First-principles data

Q: What does DFT (r2SCAN) give for UB2N4 in C222?
A: The calculated density is 8.50 g cm⁻³ and the cohesive energy is 6.24 eV/atom.

Task: estimate the r2SCAN, on the structure from r2SCANh result for AgCuB2S4 in I-4.
Answer: ion-clamped dielectric constant from the r2SCAN meta-GGA 7.45

Q: What does DFT (r2SCAN) give for Cd2AuGaO4 in P-3m1?
A: The net spin moment is 0.02 μB per atom.

Q: What does r2SCAN+U give for CrVF6 in R-3?
A: The calculated density is 3.75 g cm⁻³ and the energy relative to competing phases is -2 meV per atom.

Task: estimate the DFT (r2SCAN) result for NiCr2O6 in P4_2/mnm.
Answer: heat of formation -1.72 eV/atom

Q: What does G₀W₀@r2SCAN, before the exciton give for K2MgCdBr6 in P2_1/m?
A: The theoretical G0W0 band gap without excitonic effects is 5.43 eV.

Task: estimate the DFT (r2SCAN) result for InHf2NbO8 in P1.
Answer: atomic volume 11.5 A^3/atom

Q: What does DFT (r2SCAN) give for ScMoF6 in Fm-3m?
A: The largest atom-resolved magnetic moment is 1.71 Bohr magnetons, the magnetic polarization J is 0.00 T and the FM stabilisation energy against the most favourable competing order is -6 meV per magnetic atom.

Task: estimate the a learned potential, harmonic, on a structure that the potential relaxed and DFT didn't result for BaReO3Cl3 in P31c.
Answer: frequency of the softest zone-centre optic mode with a machine-learning interatomic potential (negative when imaginary) 36 cm-1, maximum phonon frequency at Γ from a machine-learned interatomic potential (no NAC) 962 cm-1, lowest phonon frequency at cell-doubling wavevectors from a machine-learning potential (negative if imaginary) 18 cm-1, wavenumber of the largest imaginary mode from a machine-learned force field (written as negative, 0 if absent) 0 cm-1, highest phonon frequency from a machine-learned interatomic potential 962 cm-1 and average vibrational frequency calculated with a machine-learned force field 279 cm-1

Task: estimate the DFT (r2SCAN) result for orthorhombic perovskite BaCeO3 in Pnma (no spin).
Answer: heat of formation -3.43 eV/atom
As measured, BaCeO3 (perovskite, Pnma) has a formation enthalpy of -1688.6 kJ/mol (powder, 298 K, solution calorimetry).

Q: What does r2SCAN+U give for Mn4O3F2 in Pmma?
A: The largest atom-resolved magnetic moment is 4.17 Bohr magnetons, the magnetic polarization J is 0.00 T and the FM stabilisation energy against the most favourable competing order is -109.2 meV per magnetic atom.

Q: What does r2SCAN+rVV10 give for AuTeI3 in C2/m?
A: The atomic volume is 38.2 A^3/atom.

Task: estimate the r2SCAN+D4 result for Si2H4O(OH)Cl in P1.
Answer: atomic volume 14.3 A^3/atom

Task: estimate the r2SCAN0 result for K2AlF5 in P4/mmm.
Answer: theoretical energy gap 10.03 eV

Q: What does DFT (r2SCAN) give for Hf5Pd3 in P6_3/mcm?
A: The net spin moment is 0.00 μB per atom.

Q: What does r2SCAN+U give for BaBi3Fe4O12 in Pm?
A: The largest atom-resolved magnetic moment is 3.77 Bohr magnetons, the magnetic polarization J is 0.00 T, the abs(P(E_F)) is 0.0 % and the FM stabilisation energy against the most favourable competing order is -60 meV per magnetic atom.

Task: estimate the r2SCAN+rVV10 result for SnSi3S8 in C2.
Answer: net spin moment 0.00 μB per atom

Q: What does DFT (r2SCAN) give for LaBC5 in Cmcm?
A: The net spin moment is 0.00 μB per atom.

Q: What does DFT (r2SCAN) give for TcAsP3 in P-1?
A: The energy release (−ΔE) on reactive uptake of O2 is 5.66 eV per molecule and the first-step O2 uptake by mass is 57.2 %.

Task: estimate the r2SCAN+D4 result for NSOF5 in Pm.
Answer: atomic volume 14.0 A^3/atom

Task: estimate the r2SCAN+rVV10 result for Cs3AgI4 in I-43m.
Answer: calculated density 4.72 g cm⁻³ and cohesive energy 2.80 eV/atom

Q: What does DFT (r2SCAN) give for PTeO3F3 in Cc?
A: The net spin moment is 0.00 μB per atom.

Task: estimate the r2SCAN+U result for Ni2GaO4 in Imma.
Answer: atomic volume 10.1 A^3/atom

Q: What does DFT (r2SCAN) give for CdSO4 in I-42m?
A: The heat of formation is -1.52 eV/atom.
When CdSO4 (Pmn21) is measured, the formation enthalpy is -933.2 kJ/mol (powder, standard thermochemical table).

Q: What does r2SCAN+U+rVV10 give for PdV2Br6 in P-31m?
A: The heat of formation is -0.93 eV/atom.

Task: estimate the DFT-PBE result for BiF3 in Fm-3m.
Answer: calculated density 9.12 g cm⁻³, energy relative to competing phases 269 meV per atom and cohesive energy 3.65 eV/atom
Experiment gives BiF3 (Fm-3m) a density of 8.3 g/cm³ (cubic, 298 K). Experiment gives BiF3 (phase not stated) a cohesive energy of 3.47 eV per atom (heats of formation).

Q: What does r2SCAN+U+rVV10 give for VOF in Pmn2_1?
A: The net spin moment is 0.67 μB per atom.

Task: estimate the DFT (r2SCAN) result for SrCaRh4B4 in F222.
Answer: bulk modulus B_0 157 GPa

Q: What does r2SCAN+U give for LaAc3Fe4O12 in P4_2/nmc?
A: The energy relative to competing phases is 4 meV per atom.

Q: What does r2SCAN+rVV10 give for LiBaInSb2 in I-4m2?
A: The calculated density is 5.61 g cm⁻³, the energy relative to competing phases is -24 meV per atom and the cohesive energy is 3.25 eV/atom.

Task: estimate the DFT (r2SCAN) result for K3BP2 in C2/c.
Answer: atomic volume 29.0 A^3/atom
In experiments on it, the volume is 29.20 Å³/atom (diffraction).

Task: estimate the DFT (r2SCAN) result for IrBi2 in P2_1/c.
Answer: calculated density 13.22 g cm⁻³, cohesive energy 3.88 eV/atom and density of states at the Fermi energy 0.354 per eV per atom